DFT results

* TaVWSi6 [I4mm, no. 107]: PBEsol near-Fermi-level density of states (DOS, window half-width ≈ 0.2 eV) 0.268 states/eV per atom
* TiVSi4 [Amm2], (010) surface, 6.9 Å film: PBE near-Fermi-level density of states (DOS, window half-width ≈ 0.2 eV) 0.539 states/eV per atom
* InBi [P4/nmm, no. 129]: PBE (remark: doubtful) near-Fermi-level density of states (DOS, window half-width ≈ 0.2 eV) 0.281 states/eV per atom
* LaFeSi [P4/nmm], (100) surface, 4.0 Å film: vdW-DF-C09 near-Fermi-level density of states (DOS, window half-width ≈ 0.2 eV) 0.426 states/eV per atom, DOS spin polarization near EF -42.93 %, largest local spin magnetic moment μ_spin 1.197 μ_B
* Ru3Ga [P63/mmc, no. 194], (0001)-oriented surface, film 10.8 angstroms in thickness: LDA near-Fermi-level density of states (DOS, window half-width ≈ 0.2 eV) 1.313 states/eV per atom
* 1T-FeCl2 [P-3m1], sheet, 3 layers: LDA near-Fermi-level density of states (DOS, window half-width ≈ 0.2 eV) 0.936 states/eV per atom, DOS spin polarization near EF -100 %, largest local spin magnetic moment μ_spin 3.378 μ_B
* TiNbCN [P4/mmm], (110) surface, 6.6 Å film: WC near-Fermi-level density of states (DOS, window half-width ≈ 0.2 eV) 0.394 states/eV per atom
* Cu3Ti-type Cu3Sn, (100)-oriented surface, film 4.3 angstroms in thickness: PBEsol near-Fermi-level density of states (DOS, window half-width ≈ 0.2 eV) 0.515 states/eV per atom
* L10 PdNi [P4/mmm, no. 123], (110)-oriented surface, film 11.3 angstroms in thickness: PBEsol near-Fermi-level density of states (DOS, window half-width ≈ 0.2 eV) 1.602 states/eV per atom, DOS spin polarization near EF -74.28 %, largest local spin magnetic moment μ_spin 0.872 μ_B
* Fe2CoNi3 [C2, no. 5]: PBE near-Fermi-level density of states (DOS, window half-width ≈ 0.2 eV) 0.952 states/eV per atom, DOS spin polarization near EF -66.44 %, largest local spin magnetic moment μ_spin 2.689 μ_B
* Mo2Ga5 [P4/mbm, no. 127], (100)-oriented surface, film 9.1 angstroms in thickness: PBE near-Fermi-level density of states (DOS, window half-width ≈ 0.2 eV) 0.529 states/eV per atom
* Pt2CdZn [P4/mmm], (110) surface, 8.2 Å film: LDA near-Fermi-level density of states (DOS, window half-width ≈ 0.2 eV) 0.352 states/eV per atom
* Tc [Fm-3m, no. 225], (001)-oriented surface, film 11.6 angstroms in thickness: LDA near-Fermi-level density of states (DOS, window half-width ≈ 0.2 eV) 1.223 states/eV per atom
* Ga2PSb [R3m]: PBE near-Fermi-level density of states (DOS, window half-width ≈ 0.2 eV) 0.029 states/eV per atom
* ZnGaAl [R-3m, no. 166]: PBEsol near-Fermi-level density of states (DOS, window half-width ≈ 0.2 eV) 0.329 states/eV per atom
* TiSi2, thin film exposing the (001) face, ≈8 Å thick, Ti → Ta substitution at the outermost Ti sites: SCAN near-Fermi-level density of states (DOS, window half-width ≈ 0.2 eV) 0.647 states/eV per atom
* IrPd2NiSi2 [P3m1], (11-20) surface, 7.9 Å film: r²SCAN near-Fermi-level density of states (DOS, window half-width ≈ 0.2 eV) 0.508 states/eV per atom
* EuGe2-type CaSi2, (11-20)-oriented surface, film 11.6 angstroms in thickness: PBE near-Fermi-level density of states (DOS, window half-width ≈ 0.2 eV) 0.193 states/eV per atom
* SrCu2Sb2 [P4/nmm, no. 129]: r²SCAN near-Fermi-level density of states (DOS, window half-width ≈ 0.2 eV) 0.293 states/eV per atom
* ZrTiSi2 [Pmc21, no. 26], (010)-oriented surface, film 10.4 angstroms in thickness: PBEsol near-Fermi-level density of states (DOS, window half-width ≈ 0.2 eV) 0.735 states/eV per atom
* Sc2AlAs3 [Immm, no. 71], (001)-oriented surface, film 11.5 angstroms in thickness: PBEsol (remark: doubtful) near-Fermi-level density of states (DOS, window half-width ≈ 0.2 eV) 0.116 states/eV per atom
* 1T-Nb2CS2, ultrathin sheet, thickness of 3 layers: rSCAN near-Fermi-level density of states (DOS, window half-width ≈ 0.2 eV) 0.271 states/eV per atom
* TaWO4 [Cmmm, no. 65], (010)-oriented surface, film 14.1 angstroms in thickness: PBEsol (remark: doubtful) near-Fermi-level density of states (DOS, window half-width ≈ 0.2 eV) 0.423 states/eV per atom
* MnAu2 [I4/mmm, no. 139]: optB86b-vdW near-Fermi-level density of states (DOS, window half-width ≈ 0.2 eV) 0.328 states/eV per atom, Fermi velocity averaged over the Fermi surface 7.803 10⁵ m/s, DOS spin polarization near EF -4.95 %, largest local spin magnetic moment μ_spin 3.784 μ_B [lab value: ordered moment 3.6 μB (powder, for Mn, 0 K, neutron diffraction)]